DFT results

compound; symmetry; case; lab value; method; atomic volume [Å³/atom]
NaTaO2S; P4/mmm; -; -; PET-OMat-S (machine-learned potential); 15.6
SiC; P3m1; -; SiC (R3m): volume = 10.35 Å³/atom (diffraction); PET-OMat-S (machine-learned potential); 10.5
Pb2Sn4S3Se3; Pm; -1.5% uniaxial deformation along [001]; -; DFT (PBE); 27.1
Sn2GeSi3N8; Pm; +1.5% biaxial strain in the (001) plane; -; PET-OMat-S (machine-learned potential); 13.0
CoNi2Cu3Sn2; Pm; -3% uniaxial deformation along [100]; -; DFT (PBEsol); 12.9
Ag2CO3; C2/m; -; Ag2CO3 (P21/m): volume = 12.57 Å³/atom (diffraction); DFT (PBE); 14.0
Co2CS; Pmn21; -1% (010) biaxial strain; -; DFT (PBE); 11.0
Bi2Sb2SeTe5; R3m; -1.5% (0001) biaxial strain; -; PBE+D3(BJ); 31.1
BaSrHfSnO6; Pmmm; +1.6% uniaxial deformation along [010]; -; DFT (PBE); 14.5
GaAl2As3; Imm2; pressurized to 4.5 GPa; -; DFT (PBEsol); 21.6
Ba5Si3; I4/mcm; -; Ba5Si3 (P4/ncc): volume = 36.77 Å³/atom (diffraction); MACE-MPA-0 (machine-learned potential); 37.0
PtPd2NiSi4; Pm; -1% (001) biaxial strain; -; DFT (LDA); 13.6
BAs; Fmm2; -; BAs (F-43m): volume = 13.63 Å³/atom (diffraction); GFN1-xTB (tight binding); 17.6
cubic perovskite LaTiO3; -; -; volume = 12.05 Å³/atom (diffraction); revPBE; 12.6
Sn3SSeTe; P3m1; -; -; r2SCAN+rVV10; 27.7
InP; -; -4.5% (001) biaxial strain; unstrained InP (F-43m): volume = 25.41 Å³/atom (diffraction); Vashishta (force field); 24.5
stishovite (SiO2); P42/mnm; -3.6% uniaxial strain along [110]; unstrained SiO2 (P42/mnm): volume = 7.75 Å³/atom (diffraction); non-SCC DFTB (tight binding); 7.3
BiSc2InN4; P4/mmm; -; -; PET-OMat-S (machine-learned potential); 13.4
VTiTaC3; I4mm; +1.6% (001) biaxial strain; -; DFT (PBEsol); 10.2
cubic SnTiO3; Pm-3m; -; -; DFT (PBEsol); 11.8
SnSi3O8; Pmm2; +2% uniaxial deformation along [001]; -; DFT (PBE); 9.2
HfMn6Sn6; P6/mmm; -; -; DFT (PBE); 17.4
Au; Fm-3m; -; volume = 16.96 Å³/atom (diffraction); DFT (r2SCAN); 17.6
B1 RbBr; -; -3% uniaxial deformation along [001]; unstrained RbBr (Fm-3m): volume = 40.65 Å³/atom (diffraction); r2SCAN+D3(BJ); 39.4